At the DFT (PBEsol) level, a (100)-oriented surface of Si5C (I-4m2) (7.1 Å layer with hydrogen surface passivation) (remark: doubtful: the gap is so narrow that the bands may be crossed or inverted) shows a theoretical band gap of 0.04 eV.
At the DFT (PBE) level, a neutral hydrogen interstitial defect in diamond-cubic germanium (32-atom cell, μi = μi(pure element)) (remark: doubtful: it includes the strain energy of another functional's geometry) shows an energy of formation of 1.83 eV.
At the hybrid DFT (HSE06) level, a (10-10)-oriented surface of wurtzite mercury(II) telluride (16.0 Å thick layer) shows a theoretical Eg^dir of 0.778 eV. When bulk HgTe (F-43m) is measured, the band gap is 0 eV (a semimetal, at an unstated temperature).
At the DFT (PBE) level, IrPtAl2 (P4/mmm) shows an a-axis lattice constant of 2.898 Å, a c lattice constant of 6.805 Å, a ρ of 12.82 g/cm^3, an average nearest-neighbor distance of 2.639 Å and a shortest interatomic contact of 2.614 Å.
According to DFT (PBE), a neutral sulfur monovacancy in galena (lead sulphide) (Fm-3m) (32-atom cell, S-rich growth conditions) has an energy of formation of 2.07 eV.
According to DFT (PBEsol), Mg6Zn2BN (P4/mmm) has an electronic density of states near the Fermi level (within about 0.4 eV) of 0.381 states/eV per atom.
At the MACE-MPA-0 (machine-learned potential) level, the (11-20) surface of KSbO3 (R-3) (5.5 Å film) shows a specific surface energy of 0.55 J/m^2.
At the DFT (PBE) level, β-tritin tetranitride shows an isotropic shear modulus μ (Hill approximation) of 34.44 GPa, a polycrystalline Young's modulus (Hill) of 93.33 GPa, a C11 of 142.4 GPa, a C12 of 96.88 GPa, a C13 of 63.68 GPa and a C33 of 240.1 GPa. Measurements on Sn3N4 (γ, spinel, Fd-3m) find a shear modulus of 64 GPa (nanoindentation).